Q: What does HSE06 give for Pb5Ge3O11 (space group #143)?
A: The mean atomic volume is 17.7 Å³/atom.
In experiments on it, the volume is 16.76 Å³/atom (diffraction).

Task: estimate the AM05 result for NaGe3P3 (space group #26).
Answer: mean atomic volume 22.7 Å³/atom
Experiment gives NaGe3P3 (Pmc21) a volume of 22.51 Å³/atom (93 K, diffraction).

Q: What does r²SCAN+D3 give for orthorhombic FeYO3?
A: The mean atomic volume is 11.1 Å³/atom.
In experiments on it, the volume is 11.19 Å³/atom (diffraction).

Q: What does vdW-DF3-opt2 give for CsLu7S11 (space group Cmce)?
A: The mean atomic volume is 24.7 Å³/atom.
In experiments on it, the volume is 25.13 Å³/atom (293 K, diffraction).

Q: What does r²SCAN0 give for fergusonite NbSmO4?
A: The mean atomic volume is 12.7 Å³/atom.

Q: What does r²SCAN-L give for AlTa2C MAX phase?
A: The mean atomic volume is 14.3 Å³/atom.

Task: estimate the HSE06+D3 result for tetragonal V5Si3.
Answer: mean atomic volume 12.0 Å³/atom
Measurements on V5Si3 (I4/mcm) find a volume of 13.21 Å³/atom (diffraction).

Q: What does vdW-DF2 give for β-Ti3Au (space group Pm-3n)?
A: The mean atomic volume is 17.6 Å³/atom.
As measured, Ti3Au (Pm-3n) has a volume of 16.54 Å³/atom (diffraction).

Task: estimate the r²SCANh result for LaIn3 (space group Pm-3m).
Answer: mean atomic volume 27.0 Å³/atom

Task: estimate the optB86b-vdW result for rock-salt RbBr.
Answer: mean atomic volume 40.3 Å³/atom
In experiments on it, the volume is 40.65 Å³/atom (diffraction).

Q: What does MS2 give for YB6 (space group Pm-3m)?
A: The mean atomic volume is 9.7 Å³/atom.

Q: What does r²SCAN+D3 give for hexagonal InSc3?
A: The mean atomic volume is 22.7 Å³/atom.
Experimentally, InSc3 (P63/mmc) has a volume of 23.13 Å³/atom (diffraction).